- 2H-WSe2: PET-OMAD-S+D3(BJ) (machine-learned potential) volume 18.8 Å³/atom; vs experiment: volume = 20.15 Å³/atom (diffraction)